## Ba2BiInO6 [R-3]
r2SCAN results
volume: 15.2 Å³/atom

## Th3Al4 [Immm]
r2SCAN results
volume: 25.6 Å³/atom

## Na₃LiSi₂O₆ [P2₁]
r2SCAN+rVV10 results
volume: 11.9 Å³/atom

## ErSeI [Pmmn]
rev-vdW-DF2 results
volume: 34.0 Å³/atom

## HoThAl₄ [I4̄m2]
r2SCAN results
volume: 23.0 Å³/atom

## Y2MgNiCd [Cmcm]
r2SCAN results
volume: 23.2 Å³/atom

## LaBiOSeS [P4/nmm]
r2SCAN+rVV10 results
volume: 23.8 Å³/atom

## cubic K2SiF6 [Fm-3m]
r2SCAN results
volume: 14.4 Å³/atom
experiment: volume 14.47 Å³/atom (diffraction)

## PaO(PO₄) [C2/c]
r2SCAN results
volume: 15.8 Å³/atom

## CaAuSb [P6₃mc]
r2SCAN+rVV10 results
volume: 24.4 Å³/atom
experiment: CaAuSb (P63/mmc): volume 23.85 Å³/atom (diffraction)

## K2NiF4-type Ba₂ZrO₄
r2SCAN results
volume: 16.9 Å³/atom
experiment: volume 17.16 Å³/atom (diffraction)

## NbRe [Pm3̄m]
PBE results
volume: 16.4 Å³/atom

## Na₂Be₃S₄ [P4̄m2]
r2SCAN results
volume: 15.8 Å³/atom

## Be3ZnPo2Te2 [Pm]
r2SCAN+rVV10 results
volume: 25.1 Å³/atom

## KCd₄P₃ [P4/mmm]
r2SCAN+rVV10 results
volume: 24.3 Å³/atom
experiment: KCd4P3 (R-3m): volume 24.20 Å³/atom (200 K, diffraction)

## pseudo-Ruddlesden–Popper Li₂SrNb₂O₇ [Cmc2₁]
r2SCAN results
volume: 11.8 Å³/atom
experiment: Li2SrNb2O7 (I4/mmm): volume 11.76 Å³/atom (diffraction)